DFT results

With PBE, we obtain for Ta$_{2}$CuAl in Pmmm an incompressibility of 166 GPa.

Calculations on wurtzite beryllium sulfide with PBE0 yield a calculated direct band gap of 6.932 eV.

Calculations on In$_{2}$NP in P3m1 with PET-MAD-S 1.6 (machine-learned potential) yield a lowest q = 0 optical phonon frequency ν$_{opt}$ (minus sign if imaginary) of 68.56 cm^-1.

With GW (G0W0@PBE), we obtain for SnGeO4 in P-3m1 a calculated direct band gap of 2.818 eV.

Calculations on LiAuSn$_{2}$ in P-3m1 (-1.5% uniaxial deformation along [0001]) with optB86b-vdW yield an electronic density of states near the Fermi level (within about 0.2 eV) of 0.355 states/eV per atom and an average Fermi velocity of 9.589 10⁵ m/s.

Calculations on RbLiS in P6$_{3}$/mmc with r2SCAN yield a Voigt–Reuss–Hill shear modulus of 19.55 GPa, an E$_{VRH}$ of 47.46 GPa, an elastic constant C$_{11}$ of 58.58 GPa, an elastic constant C$_{12}$ of 15.07 GPa and an elastic constant C$_{13}$ of 14.19 GPa.

With PET-MAD-S 1.6 (machine-learned potential), we obtain for beta-tin in I4$_{1}$/amd ((001) biaxial strain, ε = +1%) a volume per atom of 28.0 Å^3/atom. In experiments on unstrained Sn (I41/amd), the volume is 27.06 Å³/atom (298 K, diffraction).

With MACE-MPA-0+D3(BJ) (machine-learned potential), we obtain for TiSiO$_{4}$ (titanium orthosilicate) in F-43m a lowest q = 0 optical phonon frequency ν$_{opt}$ (minus sign if imaginary) of -76.35 cm^-1.